Computed values

## ordered Hg0.5Zn0.5S0.5Se0.5 [Pmm2, No. 25]
PBE results
enthalpy of formation: -0.43 eV/atom

## ZrGeO4 [R-3m, No. 166]
PET-OMat-S (machine-learned potential) results
lowest zone-centre optic mode frequency (negative when imaginary): -90.98 cm-1

## Fe3Co2Ni [Cmmm, No. 65]
PBEsol results
remark: doubtful: it includes the strain energy of another functional's geometry
enthalpy of formation: 0.03 eV/atom

## Ga5AlSb6 [P3m1, No. 156], +1.5% biaxial strain in the (11-20) plane
r2SCAN results
average volume per atom: 29.6 A^3/atom

## HfSnS4 [Cm, No. 8]
r2SCAN results
enthalpy of formation: -0.95 eV/atom

## TaNbCN [P3m1, No. 156], +1.2% biaxial strain in the (0001) plane
PBEsol results
average volume per atom: 10.9 A^3/atom

## Al7Ga2P3As6 [Cm, No. 8], -3% uniaxial strain along [100]
GLLB-SC results
electron effective mass m*: 0.35 m_e

## ordered BaZr0.5Ti0.5O3 [Fm-3m, No. 225], +2% biaxial strain in the (001) plane
PET-OMat-S (machine-learned potential) results
strain-induced change in total energy: 10.20 meV per atom
avg. in-plane stress (+ = tension): 5.565 GPa

## ordered W0.5Mo0.5Se0.25Te1.75 [Pm, No. 6], -1.5% uniaxial strain along [010], other dimensions held
HSE06@PBE results
calculated minimum direct band gap: 1.268 eV

## Nb3Ag [P2/m, No. 10]
PET-OMAD-S (machine-learned potential) results
bulk modulus: 149 GPa

## TaW2N3 [P-6m2, No. 187]
RPBE results
N(E) within ~0.2 eV of E_F: 0.402 states/eV per atom

## ordered SrHf0.5Ti0.5O3 [Pmm2, No. 25]
PBEsol results
lowest zone-centre optic mode frequency (negative when imaginary): -143.6 cm-1
one-third of the trace of the high-frequency dielectric tensor: 5.024
n_avg (long-wavelength limit, mean over directions): 2.241

## Co3PtTe4 [P2/m, No. 10]
LDA results
N(E) within ~0.2 eV of E_F: 0.915 states/eV per atom
maximum local spin moment: 0.000 Bohr magnetons

## YScO3 [R32, No. 155]
MACE-MPA-0+D3(BJ) (machine-learned potential) results
enthalpy of formation: -3.72 eV/atom

## fcc Ni
PBEsol results
N(E) within ~0.2 eV of E_F: 1.697 states/eV per atom
mean Fermi speed: 2.817 10⁵ m/s
near-E_F spin polarization: -79.04 %
maximum local spin moment: 0.695 Bohr magnetons
experiment: ordered moment 0.6 μB (for Ni, reduced to saturation at 0 K)

## LaPdGa6 [P4/mmm, No. 123]
PBE results
average volume per atom: 19.6 A^3/atom

## Th2MnN3 [C2/m, No. 12]
PBEsol results
N(E) within ~0.4 eV of E_F: 0.412 states/eV per atom
maximum local spin moment: 1.669 Bohr magnetons

## FeCoNi2 [Pmm2, No. 25], +1.6% biaxial strain in the (010) plane
MEAM (force field) results
strain-induced change in total energy: 5.054 meV per atom
avg. in-plane stress (+ = tension): 4.387 GPa

## CaCdHg6S8 [P-42m, No. 111]
HSE06@PBE results
calculated minimum direct band gap: 1.004 eV

## InAuS3 [Cc]
LDA results
electron effective mass m*: 0.69 m_e

## AlB2-type TaB2 [P6/mmm, No. 191], +1.5% biaxial strain in the (0001) plane, other dimensions held
PET-OMat-S (machine-learned potential) results
strain-induced change in total energy: 8.966 meV per atom
avg. in-plane stress (+ = tension): 9.839 GPa

## C2Si3 [R3m, No. 160]
GFN1-xTB (tight binding) results
average volume per atom: 13.0 A^3/atom

## Al6Sb5As [Pm, No. 6], +1.5% uniaxial strain along [100]
PBEsol results
electron effective mass m*: 0.12 m_e

## WFe2Al [I4/mmm, No. 139]
LDA (VWN) results
net magnetic moment μ: 0.00 Bohr magnetons per atom

## ordered AuAsS1.5Te0.5Se [Cm, No. 8]
PBE results
mean bond length between the Au site and its 5 nearest neighbours: 2.793 Å

## GeBiSbTe4 [I-4m2, No. 119]
PBE results
average volume per atom: 33.3 A^3/atom

## Nb3Au [Pm-3n, No. 223]
PBE results
remark: doubtful: it includes the strain energy of another functional's geometry
enthalpy of formation: -0.07 eV/atom

## SbGaNAs [P3m1, No. 156]
PBEsol results
average volume per atom: 19.4 A^3/atom

## 4H-SiC [P6_3mc, No. 186], +1.5% biaxial strain in the (0001) plane
GFN1-xTB (tight binding) results
electron effective mass m*: 0.55 m_e
experiment: unstrained SiC (4H, P63mc): electron mass 0.4 m_e (per valley with 3 valleys, used for Richardson constant on (0001))

## CaPbAl4Te8 [P422, No. 89]
PET-MAD-S 1.6 (machine-learned potential) results
remark: without LO-TO splitting
highest phonon wavenumber at q = 0 (without LO–TO splitting): 364 cm-1

## ordered PtS0.5Se0.75Te0.75 [P3m1, No. 156]
vdW-DF-cx results
average volume per atom: 21.3 A^3/atom

## LaCu2 [P6/mmm, No. 191], -1.5% biaxial strain in the (11-20) plane, other dimensions held
PBEsol results
calculated energy band gap: 0.00 eV